As measured, AlN (P63mc) has a volume of 10.43 Å³/atom (diffraction).
Task: estimate the r²SCAN+D3(BJ) result for aluminium nitride (AlN) (space group Fm$\bar{3}$m, no. 225).
Answer: volume 8.1 Å³ per atom

Q: What does HSE give for L11 PdPt?
A: The density of states within about 0.2 eV of the Fermi level is 1.204 states/eV per atom and the mean Fermi velocity is 4.615 10⁵ m/s.